yttrium chromium carbide Y2Cr2C3 in #12; HSE; calculated band gap: 0.00 eV
W-Pt-Ni compound WPt2Ni in #139, (100)-oriented surface, 3.8 Å thick film; GGA-PBEsol; calculated band gap: 0.00 eV
Bi2Cu2O2SSe in #99, nanosheet, thickness of 2 layers; HISS; calculated band gap: 0.00 eV; vs experiment: bulk BiCuOS0.5Se0.5 (alloy, P4/nmm): band gap = 0.89 eV (infrared diffuse reflectance)
Co2Pd2Ni in R3m, (11-20) surface, 3.9 Å film; HSE12s; calculated band gap: 0.00 eV
neptunyl(VI) fluoride in #166, nanosheet, 1L; HSE12s; calculated band gap: 4.81 eV
α-MnS in Fm-3m; DFT-LDA; calculated band gap: 0.00 eV
Mo2SSeTe2 in #6; HSE; calculated band gap: 0.00 eV
AlCs2F4H in #123; HSE; calculated band gap: 5.52 eV
Nb-Ni-Pt compound Nb8Ni3Pt in #12; HSE; calculated band gap: 0.00 eV
LiYF4 in I41/a, (001) surface, 8.0 Å film; r²SCAN; calculated band gap: 7.82 eV; vs experiment: bulk LiYF4 (I41/a): band gap = 10.5 eV
Cu6Zn in R-3, (10-11) surface, 12.7 Å film; BEEF-vdW; calculated band gap: 0.00 eV
Nb-Rh-Al compound NbRh2Al, (110)-oriented film, roughly 8 Å in thickness, outermost Al sites occupied by Sn; HISS; calculated band gap: 0.00 eV
strontium indium oxide Sr3InO in #221; HSEsol; calculated band gap: 0.00 eV
Nb2W2Mo in Fmm2, (110) surface, 9.1 Å film; r²SCAN; calculated band gap: 0.00 eV
calcium copper arsenide CaCuAs in #109, (110)-oriented surface, 5.8 Å thick film; HSE; calculated band gap: 1.05 eV
wurtzite-stannite Cu2MgS4Si; TASK; calculated band gap: 3.06 eV; vs experiment: band gap = 3.2 eV (powder, UV/Vis/NIR diffuse reflectance)